Simulation summary

| Compound | Space group | Case | experimental value | Functional | Remark | Result |
|---|---|---|---|---|---|---|
| Bi2TiWO8 | C2 | - | - | RPBE | - | hole mass (harmonic mean over directions) 0.702 m_e |
| Hf2Zr2N3 | R3m | - | - | optB88-vdW | - | density of states within about 0.2 eV of the Fermi level 0.633 states/eV per atom |
| L12 PdAu3 | - | - | - | MACE-MPA-0 (machine-learned potential) | - | bulk modulus 141 GPa |
| SnGeSi14 | P-42m | - | - | GFN1-xTB (tight binding) | - | elastic constant C44 51.37 GPa; Poisson's ratio (Hill average) 0.284; Vickers hardness (empirical estimate) 6.311 GPa; longitudinal speed of sound in a polycrystal 7.181 km/s; transverse speed of sound in a polycrystal 3.946 km/s; elastic Debye temperature 463.2 K |
| alpha-Co | - | biaxial ε∥ = -4.5%, (0001) plane | - | SevenNet-l3i5 (machine-learned potential) | without LO-TO splitting | highest zone-center phonon frequency 288 cm⁻¹ |
| Al2In2BiAs2Sb | Pmm2 | - | - | LDA | - | volume 28.4 Å³ per atom |
| V3CrO8 | Cmmm | +1.5% biaxial strain in the (001) plane | - | revPBE | - | net magnetic moment 0.41 μB per atom |
| CdI2-type MgI2 | P-3m1 | - | volume 34.18 Å³/atom (150 K, diffraction) | PBE+rVV10L | - | volume 35.0 Å³ per atom |
| Mg2LaTaO6 | R-3 | biaxial ε∥ = -1%, (0001) plane | - | PBEsol | - | energy relative to the unstrained cell 2.795 meV/atom; mean in-plane stress, positive in tension -3.299 GPa |
| NbSeTe | - | two-dimensional crystal | - | PBEsol | - | density of states within about 0.2 eV of the Fermi level 1.023 states/eV per atom |
| Ag3Bi2SbSe6 | P-3m1 | - | - | SevenNet-l3i5 (machine-learned potential) | - | shear modulus (Hill average) 15.25 GPa; Young's modulus (Hill average) 41.95 GPa; elastic constant C11 82.88 GPa; elastic constant C12 48.37 GPa; elastic constant C13 45.53 GPa; elastic constant C33 64.34 GPa |
| SnGe | P6_3mc | - | - | RPBE | - | volume 30.8 Å³ per atom |
| V2W3 | C2/m | - | - | PBE | - | density of states within about 0.2 eV of the Fermi level 0.642 states/eV per atom |
| La2Lu2Si3 | P-6m2 | external pressure of 1.5 GPa | - | LAK | - | density of states within about 0.2 eV of the Fermi level 1.006 states/eV per atom |
| WMo3S4Se4 | P3m1 | - | - | HSE06@PBE | - | computed smallest direct gap 1.631 eV |
| In3GaSe4 | - | two-dimensional crystal, +4.8% in-plane uniaxial strain perpendicular to the shortest lattice vector | - | PET-OMat-S (machine-learned potential) | - | energy relative to the unstrained cell 11.44 meV/atom; uniaxial stress, positive in tension 2.148 N/m |